Simulation summary

Calculations on the (0001) surface of NaMnCl3 (R-3) (12.3 Å film) with DFT (LDA) (remark: doubtful: it includes the strain energy of another functional's geometry) yield a surface energy of 0.14 J/m².
Calculations on Mg4Zr4PdAu3In4 (P-43m) with DFT (r2SCAN) (remark: doubtful: the average over energy may be far from the value at the Fermi level itself, and can even change the other way) yield a density of states within about 0.4 eV of the Fermi level of 0.411 states/eV per atom.
Calculations on Mg2Al3GaO8 (R-3m) with DFT (r2SCAN) yield an elastic Debye temperature of 786.7 K.
Calculations on Y substituting for Zr in ZrTiIr (C2/m) (1 in 12) with DFT (r2SCAN) yield a substitution energy of 0.48 eV.
Calculations on a neutral La interstitial (La(i)) in LaHf2Ir2 (I4/mmm) (25-atom cell) with DFT-PBEsol yield a density of states within about 0.4 eV of the Fermi level of 0.687 states/eV per atom.
With DFT (r2SCAN), we obtain for Lu3ScC3 (Cc) a volume of 15.1 Å³ per atom.
With PET-OMat-S (machine-learned potential), we obtain for HfZr2Fe4Co5 (P1) a volume of 13.5 Å³ per atom.
With DFT-PBEsol, we obtain for an As-on-O substitution (AsO) (site 5 of 5) in barium metatitanate (C222_1) (1 in 18) (remark: doubtful: the cell isn't fully relaxed) a substitution energy of 7.16 eV.
With HSE12, we obtain for MgLa5Sc2 (I4mm) a density of states within about 0.4 eV of the Fermi level of 0.872 states/eV per atom.
Calculations on RuNi3Al4 (P4/mmm) with DFT-PBEsol (remark: without LO-TO splitting) yield a top optical phonon of 389 cm⁻¹.
With DFT (r2SCAN), we obtain for YLuCu4O8 (I-4) a net moment of 0.14 μB per atom.
Calculations on an isolated sheet of HfTiPt2Se8 with DFT (r2SCAN) yield an electron affinity of 4.75 eV.
With hybrid DFT (HSE06), we obtain for a Mg-on-Ge substitution (MgGe) in rutile germanium(IV) oxide (1 in 8) (remark: doubtful: it includes the strain energy of another functional's geometry) a substitution energy of 3.34 eV.
With r²SCAN+rVV10, we obtain for a Ti-on-vanadium substitution (Ti(V)) in VPt7Ge2 (I4/mmm) (1 in 5) (remark: doubtful: it includes the strain energy of another functional's geometry) a substitution energy of -1.69 eV.
With DFT-PBEsol, we obtain for Al4Ga2PN5 (C2) a highest zone-centre vibration of the computed cell of 686.8 cm⁻¹.
With DFT-PBEsol, we obtain for the (11-20) BaAlSnH surface (P3m1) (4.6 Å film) an ionization potential of 3.69 eV.
With PET-OMat-S+D3(BJ) (machine-learned potential), we obtain for the (001) Sr3Si2As4 surface (C2/c) (12.4 Å film) a surface energy of 0.59 J/m².
Calculations on a Co-on-Zn substitution (CoZn) in stannite Cu2ZnSiTe4 (1 in 4) with hybrid DFT (HSE06) (remark: doubtful: it includes the strain energy of another functional's geometry) yield a substitution energy of 0.25 eV.
Calculations on the (11-20) CsLiTlBi surface (R3m) (4.9 Å film) with DFT-PBEsol yield an electron affinity of 2.49 eV.
Calculations on Hf2Zr3N4 (P-3m1) with BEEF-vdW (remark: doubtful: it includes the strain energy of another functional's geometry) yield an energy of formation of -1.52 eV per atom.
With hybrid DFT (HSE06), we obtain for NaAuSe2 (P21/c) a calculated smallest direct gap of 1.830 eV.
Calculations on a Mn-on-vanadium substitution (Mn(V)) in CsCl-type VRu (12.5% Mn) with TM (remark: doubtful: the cells may be in different spin or electronic states, so their differences needn't come from the stated change) yield a density of states within about 0.4 eV of the Fermi level of 1.153 states/eV per atom.
Calculations on an Y-on-Sc substitution (YSc) in Sc3IrO6 (R-3) (1 in 12) with DFT-PBEsol yield a substitution energy of 0.10 eV.
Calculations on an isolated sheet of AgCoCl3 (Cmc2_1) (1 layer) with r²SCAN+D3(BJ) (remark: not the ground state) yield an ionization potential of 6.51 eV.
Calculations on an isolated sheet of HfTaSe (P4/nmm) (3 layers) with rev-vdW-DF2 yield a work function of 4.19 eV.
With hybrid DFT (HSE06), we obtain for a neutral Cu vacancy defect (VCu) (site 1 of 4) in Cu8In3Sn (Cm) (36-atom cell) a density of states within about 0.4 eV of the Fermi level of 0.190 states/eV per atom.
With DFT (r2SCAN), we obtain for a neutral Cl interstitial (Cl(i)) in RbCrCl3 (P-1) (30-atom cell) (remark: not the ground state) a calculated widest gap near the Fermi level of 0.401 eV and a calculated gap between filled and empty levels of 0.214 eV.
With DFT-PBEsol, we obtain for the (10-10) tin dibromide surface (P6_3/m) (14.3 Å film) a calculated band gap of 2.27 eV. Measurements on bulk SnBr2 (Pnma) find a band gap of 3.4 eV (powder, 300 K, diffuse reflectance).
Calculations on the (110) Ba3Ag5 surface (Cmcm) (8.9 Å film) with GAM yield a density of states within about 0.2 eV of the Fermi level of 0.627 states/eV per atom.
Calculations on ZrHf2Se (Cmcm) with DFT-PBEsol yield a density of states within about 0.4 eV of the Fermi level of 0.617 states/eV per atom, a shear modulus (Hill average) of 58.48 GPa, a Young's modulus (Hill average) of 152.5 GPa, a highest zone-centre vibration of the computed cell of 214.7 cm⁻¹, a Poisson's ratio (Hill average) of 0.304 and a longitudinal speed of sound in a polycrystal of 4.317 km/s.
With HISS, we obtain for the (110) Rb4Hg2O surface (C2/m) (4.1 Å film) a work function of 2.18 eV.
Calculations on the (110) Ti5Pt4Pd surface (P4/mmm) (7.9 Å film) with vdW-DF2 (remark: doubtful: it includes the strain energy of another functional's geometry) yield a surface energy of 1.45 J/m².